compound; space group; method; result; experiment
cubic LiRh; Pm-3m; DFT (r2SCAN); "largest atomic magnetic moment 0.37 μB; saturation magnetization 0.18 T; magnitude of the spin polarisation of the Fermi-level density of states 35 %; energy change from FM to the most stable non-FM ordering 3 meV per magnetic atom"; -
cubic Li2ZnGe; F-43m; DFT-PBE; "ρ 4.30 g cm⁻³; formation energy with respect to competing phases 14 meV/atom; cohesive energy 2.34 eV/atom; density of states at the Fermi energy 0.03 per eV per atom"; Li2ZnGe (low-temperature β, Li2ZnSi type, P-3m1): density = 3.77 g/cm³ (X-ray density, X-ray diffraction)
ullmannite-type BiIrTe; -; r2SCAN+D4; "ρ 12.54 g cm⁻³; formation energy with respect to competing phases -95 meV/atom"; BiIrTe (pyrite-type derivative): density = 12.79 g/cm³ (298 K, X-ray density)
monoclinic NaBeAsO4; Cc; hybrid DFT (HSE06); calculated minimum direct band gap 6.34 eV; -
cubic Hg3Cl2; Pa-3; r2SCAN+rVV10; calculated energy band gap 2.65 eV; -
Cs2HfCl6; Fm-3m; r2SCAN+U; volume 32.1 Å3/atom; -
hexagonal Hf3Ir5Cu; P-62m; DFT (r2SCAN); "ρ 17.62 g cm⁻³; cohesive energy 7.16 eV/atom; density of states at the Fermi energy 0.715 per eV per atom"; -
Zn2NBr; Ima2; hybrid DFT (HSE06); "calculated minimum direct band gap 2.98 eV; ρ 5.05 g cm⁻³"; Zn2NBr (Pna21): band gap = 3.28 eV